When CsRbAgCl7 (I-4m2) is calculated with GW (G0W0 from HSE06), the calculated band gap is 2.94 eV.
We ran DFT-PBEsol on Ge4SnSSe4 (R3m) (+2.25% uniaxial strain along [1-100]) and found that its energy relative to the unstrained cell is 1.199 meV/atom and its uniaxial stress, positive in tension is 0.099 GPa.
When K2PdS2 (Cmc21) is calculated with r²SCAN+D3(BJ)-ATM, the mean electron effective mass is 0.80 m_e.
When NbPt3 (P63/mmc) is calculated with DFT-PBEsol, the density of states within about 0.2 eV of the Fermi level is 0.645 states/eV per atom, the shear modulus (Hill average) is 108.7 GPa, the Young's modulus (Hill average) is 289.0 GPa, the elastic constant C11 is 476.5 GPa, the elastic constant C12 is 197.1 GPa and the elastic constant C13 is 186.6 GPa.
When PdAgN2 (R-3m) is calculated with DFT (LDA) (remark: doubtful: it includes the strain energy of another functional's geometry), the formation energy is 0.73 eV/atom.
We ran DFT-PBEsol on CaZn2Ga2N4 (Cm) and found that its calculated band gap is 0.96 eV.
We ran rev-vdW-DF2 on Cd5ZnSeS3Te2 (Cm) and found that its formation energy is -0.58 eV/atom.
We ran DFT-HSE06 on NiB4 (R-3m) (+1% biaxial strain in the (0001) plane) and found that its density of states within about 0.2 eV of the Fermi level is 0.108 states/eV per atom, its energy relative to the unstrained cell is 1.831 meV/atom and its mean in-plane stress, positive in tension is 4.202 GPa.
When InGa3VSb5 (R3m) is calculated with DFT-HSE06, the net magnetic moment is 0.21 μB/atom.
When Ta2NbRu6Pt3 (C2/m) (at 8 GPa) is calculated with DFT-HSE06, the volume is 14.2 Å³/atom.
When NiAu2Zn (P4mm) is calculated with DFT-r2SCAN, the resistivity times mean free path, ρλ (in the basal plane) is 9.244 10⁻¹⁶ Ω m² and the resistivity times mean free path, ρλ (along c) is 9.037 10⁻¹⁶ Ω m².
We ran DFT-PBEsol on Hf2Ge (I4/mcm) (-1% biaxial strain in the (001) plane) and found that its lowest optical phonon at the zone centre (negative if imaginary) is 95.99 cm⁻¹.
When In5AlSb3As3 (P3m1) is calculated with DFT-r2SCAN, the volume is 30.8 Å³/atom.
When In2Al3P4As (R3m) is calculated with HSE12s, the mean electron effective mass is 0.35 m_e.
When Rb2Cs2ThO4 (C2/m) is calculated with DFT-r2SCAN, the mean distance from the Cs site to its 4 nearest neighbours is 2.994 Å.
When HfTiPd2W2 (Imm2) is calculated with r²SCAN+rVV10, the volume is 16.9 Å³/atom.
We ran MS1 on Ag2PbS3 (Cmc21) and found that its formation energy is -0.04 eV/atom.
We ran DFT-PBEsol on 2-manganese tetraphosphide (P-1) (+2% biaxial strain in the (010) plane) and found that its volume is 14.6 Å³/atom. When unstrained MnP4 (P-1) is measured, the volume is 14.61 Å³/atom (diffraction).
When LiICl2 (P63/mmc) is calculated with PBEsol+D4, the formation energy is -1.16 eV/atom.
We ran GW (G0W0 from r²SCAN) on HgZn7S6Te2 (P3m1) (+1% biaxial strain in the (0001) plane) and found that its calculated band gap is 1.23 eV.
When ScHfAl4 (F-43m) is calculated with RPA@r²SCAN, the formation energy is -0.47 eV/atom.
We ran DFT-r2SCAN on tetragonal zircon BiVO4 (I41/amd) (+2.25% biaxial strain in the (001) plane, other dimensions held) and found that its lowest optical phonon at the zone centre (negative if imaginary) is -43.47 cm⁻¹.
When TiAuAl (Cmcm) is calculated with DFT-PBEsol, the density of states within about 0.4 eV of the Fermi level is 0.837 states/eV per atom.
We ran DFT-HSE06 on Sn2HfTe6 (C2/m) (on the lattice of Sn2TiTe6) and found that its calculated band gap is 0.00 eV.
We ran PET-OMAD-S (machine-learned potential) on iridarsenite (IrAs2) (P21/c) and found that its volume is 17.5 Å³/atom. When it is measured, the volume is 17.34 Å³/atom (diffraction).
We ran LDA (VWN) on Y2RuZn2 (I4/mmm) (remark: doubtful) and found that its density of states within about 0.2 eV of the Fermi level is 0.393 states/eV per atom.
We ran DFT-PBEsol on antiperovskite Y3AlC and found that its shear modulus (Hill average) is 65.65 GPa, its Young's modulus (Hill average) is 155.9 GPa, its elastic constant C11 is 178.8 GPa, its elastic constant C12 is 35.32 GPa, its elastic constant C44 is 61.88 GPa and its Poisson's ratio (Hill average) is 0.188.
We ran DFT-r2SCAN on BaTaO3 (Pm-3m) and found that its highest zone-centre vibration of the computed cell is 712.6 cm⁻¹, its Poisson's ratio (Hill average) is 0.283, its longitudinal speed of sound in a polycrystal is 6.097 km/s, its transverse speed of sound in a polycrystal is 3.355 km/s and its elastic Debye temperature is 464.9 K.
When Ge2C3 (C2/m) (on the lattice of Si2C3) is calculated with DFT-HSE06 (remark: doubtful: two programs disagree under PBEsol), the calculated band gap is 1.20 eV.
When Nb5Ir (Cmmm) is calculated with DFT-HSE06, the calculated band gap is 0.00 eV.
We ran Stillinger-Weber (force field) on CdHgZn2Te4 (Cm) and found that its volume is 31.0 Å³/atom.
We ran DFT-PBEsol on dibarium silicate (I4/mmm) and found that its calculated band gap is 2.93 eV.